Simulation summary

[r2SCAN+U] CrAgK2Cl6 [P-3m1]: net moment = 0.00 μB/atom
[r2SCAN+rVV10] LaNa3I3Br3 [R3]: calculated band gap = 3.56 eV
[r2SCAN] SrCaPb [P-62m]: calculated band gap = 0.09 eV
[r2SCAN] Ni3Na6O10 [C2/m]: volume = 10.8 Å³/atom
[r2SCAN] MgPdAl2 [Cmcm]: shear modulus = 42 GPa, Young's modulus = 109 GPa
[r2SCAN] Ni4U3Ge4 [Immm]: energy of formation = -0.49 eV/atom
[r2SCAN] NbCrNi2Sn2 [P63/mmc]: energy of formation = -0.12 eV/atom
[r2SCAN] Ti2NbGa [I4/mmm]: volume = 16.5 Å³/atom
[r2SCAN+U+rVV10] LiNiO2 [I41/amd]: energy of formation = -1.50 eV/atom; vs experiment: LiNiO2 (R-3m): formation enthalpy = -593.2 kJ/mol (powder, 298 K, high-temperature oxide melt drop solution calorimetry)
[r2SCAN+U] potassium ferrite [R32]: largest atomic moment = 3.72 μB, magnetisation = 0.00 T, lead of parallel spins over the best other order = -250 meV per magnetic atom; vs experiment: KFeO2 (Pbca): ordered moment = 3.91 μB (for Fe, neutron powder diffraction)
[PBE] scheelite-type lutetium phosphate: energy of formation = -2.87 eV/atom; vs experiment: LuPO4 (I41/amd): formation enthalpy = -1956 kJ/mol (powder, 298.15 K, oxide-melt solution calorimetry)
[r2SCAN+rVV10] CuY2Se3Br [P3m1]: volume = 25.9 Å³/atom
[rev-vdW-DF2] AuAgBr4 [I4/mcm]: calculated band gap = 0.54 eV
[r2SCAN] OsLa3Ca6 [P63/mmc]: density = 3.51 g/cm³, cohesive energy = 3.29 eV/atom
[r2SCAN+rVV10] CsAgF2 [I4/mcm]: volume = 20.9 Å³/atom
[r2SCAN] MoCl3 [Pmmn]: largest atomic moment = 1.78 μB, magnetisation = 0.00 T, lead of parallel spins over the best other order = -577 meV per magnetic atom
[an independent-particle absorption spectrum (r2SCAN+rVV10, shifted to HSE06's gap)] ZrIBr [P21/m], gap: HSE06, wavelength: 589, thickness: 500: calculated height of the onset of absorption above the band gap = 0.15 eV, spread of the onset of absorption between polarisations = 0.29 eV, absorption coefficient at 589 nm = 12.73 per μm, limiting solar efficiency of a film 500 nm thick = 18.7 %, refractive index at 589 nm = 3.19, birefringence at 589 nm = 1.094
[r2SCAN+rVV10] InAuCd2Se4 [I-4]: volume = 27.8 Å³/atom
[r2SCAN] LiNdO2 [P21/c]: energy of formation = -3.03 eV/atom
[r2SCAN] L10 FePt [P4/mmm]: volume = 13.9 Å³/atom; vs experiment: volume = 13.80 Å³/atom (diffraction)
[r2SCAN+U+rVV10] W2I3Cl3 [P-62m]: volume = 35.3 Å³/atom
[r2SCAN+U] CrNiCu2O4 [P2/m]: energy of formation = -1.35 eV/atom
[a test of r2SCAN+rVV10's magnetic order (no splitting calculated)] 2H-barium manganite [P63/mmc]: mean altermagnetic splitting in HSE06 = 0.000 eV
[r2SCAN] sodium gallium hydride [Cmcm]: density = 2.06 g/cm³, energy above competing phases = -32 meV/atom, cohesive energy = 2.37 eV/atom
[r2SCANh] double perovskite barium manganese tungstate: volume = 13.7 Å³/atom
[r2SCAN+U] MnNa2Cl4 [Pbam]: largest altermagnetic splitting = 0.03 eV, mean altermagnetic splitting = 0.003 eV, lead of the best altermagnetic order over the best other = 0.0 meV per magnetic atom
[r2SCAN] CuCo4FeS6 [C222]: net moment = 0.00 μB/atom
[PBE] LuOCl [P4/nmm]: density = 6.37 g/cm³, energy above competing phases = 82 meV/atom, cohesive energy = 5.88 eV/atom
[r2SCAN+U fit to orders] GaFeCoO4 [Imma], transition: Néel: Curie-Weiss temperature by the fit to orders = 57 K
[r2SCAN+rVV10] dicopper tin trisulfide [P1]: volume = 19.8 Å³/atom; vs experiment: Cu2SnS3 (Cc): volume = 20.06 Å³/atom (293 K, diffraction)
[r2SCANh] CaCdO2 [P63mc]: calculated band gap = 3.19 eV; vs experiment: Cd0.5Ca0.5O (alloy, Fm-3m): optical gap = 2.83 eV
[r2SCAN] Hg6Tl2Te7 [P42nm]: calculated band gap = 0.93 eV